Computed values

OFR2 gives Ni₃B (space group Cmcm) a density of states within about 0.4 eV of the Fermi level of 0.849 states/eV per atom.

optB88-vdW gives an isolated sheet of Ge₂O₃ an ionization potential of 6.1 eV.

DFT (r2SCAN) predicts that neutral tellurium on the germanium site in SnGe₃Te₄ (space group R3m) (32-atom host supercell, chemical potentials taken from the elemental phases) (remark: doubtful) has a formation energy of 0.8 eV.

DFT (r2SCAN) gives boron replacing carbon in Ge₆Si₃C (space group I4̄m2) (site fraction 1/5) a density of states within about 0.4 eV of the Fermi level of 0.098 states/eV per atom.

RPA@r2SCAN predicts that TiCu3AgAl (space group Amm2) has an energy of mixing from TiCu4Al and TiAg4Al in the Cmmm structure of 41.85 meV/atom.

MS0 predicts that an isolated sheet of LuOBr (space group R3̄m) (1 monolayer) has an electron affinity of 3.1 eV.

DFT (PBEsol) predicts that TlTe (space group C2/c) (remark: doubtful) has a density of states within about 0.4 eV of the Fermi level of 0.288 states/eV per atom.

optB88-vdW predicts that PtNi3Al4 (space group I4/mmm) has a density of states within about 0.4 eV of the Fermi level of 0.418 states/eV per atom.

DFT (r2SCAN) predicts that K₄InBrCl₄ (space group Cm) has a volume of 32 Å³ per atom.

DFT (PBEsol) gives Fe₇Ni₃(100) surface (space group C2/m) (12.6 Å thick film) a density of states within about 0.2 eV of the Fermi level of 1.174 states/eV per atom, a spin polarisation near the Fermi level of -31.58 % and a largest spin moment on one atom of 2.908 μB.

DFT (PBEsol) predicts that the (100) surface of BaCuBSe3 (space group C2/m) (15.4 Å film) has a mean distance to the nearest neighbour of 2.224 Å, a distance between the film's outermost nuclei of 15.10 Å and a shortest distance between two atoms of 1.895 Å.

BEEF-vdW predicts that the (100) surface of Fe7Ga3 (space group C2/m) (12.7 Å film) (remark: doubtful: it includes the strain energy of another functional's geometry) has a surface energy of 1.7 J/m².

hybrid DFT (HSE06) gives TaNbVW(110) surface (space group F4̄3m) (9.0 Å thick film) a computed band gap of 0.0 eV.

DFT (PBEsol) gives Cs2HfBr5I (space group I4mm) a hole mass (harmonic mean over directions) of 0.827 m_e, a shear modulus (Hill average) of 6.06 GPa, a Young's modulus (Hill average) of 15.32 GPa, an elastic constant C11 of 19.61 GPa, an elastic constant C12 of 4.92 GPa and an elastic constant C13 of 7.98 GPa.

DFT (PBEsol) gives La₈AgSn₂ (space group C2/m) a bulk modulus of 37 GPa.

HSE12s+SOC gives the (11-20) surface of In2Ga3PSb4 (space group R3m) (8.7 Å film) a computed smallest direct gap of 1.341 eV.

As measured, undoped BN (P-6m2) has an optical gap of 6.04 eV (deep-UV cryogenic micro-photoluminescence of the exciton). DSH gives Au substituting for B (site 1 of 2) in BN (space group P-6m2) (3.12% Au) (remark: doubtful) a computed widest gap near the Fermi level of 3.199 eV.

DFT (PBEsol) gives Co6Al5Ga3 (space group Pm) a volume of 13 Å³ per atom.

vdW-DF2 gives rhodium replacing titanium in δ′-Ti₂N (site fraction 1/20) (remark: doubtful: it includes the strain energy of another functional's geometry) a substitution energy of 1.9 eV.

hybrid DFT (HSE06) gives molybdenum replacing titanium in Ti₃Ni (space group Pm3̄n) (site fraction 1/24) (remark: doubtful: it includes the strain energy of another functional's geometry) a substitution energy of -0.3 eV.

PET-OMat-S (machine-learned potential) gives the neutral tantalum vacancy in HfZr₂TaN₄ (space group P3m1) (32-atom host supercell, chemical potentials taken from the elemental phases) a formation energy of 2.4 eV.

WC predicts that LaRhGeO(100) surface (space group P4/nmm) (6.2 Å thick film) (remark: doubtful: it includes the strain energy of another functional's geometry) has a surface energy of 1.5 J/m².

DFT (r2SCAN) predicts that ScVO₃(001) surface (space group Pnma) (7.5 Å thick film) has an electron affinity of 3.8 eV.

SOGGA gives the neutral tungsten vacancy (next to 2 S and 4 Se) in TaW₃S₅Se₃ (space group Pm) (supercell size: 24 atoms) (remark: doubtful: the average over energy may be far from the value at the Fermi level itself, and can even change the other way) a density of states within about 0.4 eV of the Fermi level of 0.156 states/eV per atom.